- Zn2Ga2O5 [Imm2]: r2SCAN formation energy -1.79 eV per atom
- MgCo2O4 [Fd-3m], (100) surface, no spin: r2SCAN surface energy 1.59 J/m²
- Ni<sub>12</sub>B<sub>3</sub>P [No. 6]: PBEsol magnetic moment 0.00 μB per atom
- Li6Cd5SnSb4 [I-4]: r2SCAN+rVV10 density 5.41 g/cm³, energy above competing phases 13 meV/atom, cohesive energy 2.37 eV/atom
- ZnAlON [No. 24]: r2SCANh electronic permittivity 4.05, lowest optical vibration at Γ 165 cm⁻¹, highest vibration at Γ, with the longitudinal shift 886 cm⁻¹
- HfZr2Ta2O11 [Pnma]: r2SCAN density 8.92 g/cm³, energy above competing phases 25 meV/atom, cohesive energy 7.50 eV/atom
- CrB<sub>3</sub> [No. 166]: r2SCAN density 4.76 g/cm³, energy above competing phases 62 meV/atom, cohesive energy 5.75 eV/atom, states at Fermi level 0.34 per eV per atom
- pyrite-type MgO<sub>2</sub>: HSE06 calculated band gap 6.56 eV; vs experiment: MgO2 (Pa-3): optical gap 4.41 eV (nanostructure, UV-Vis absorption)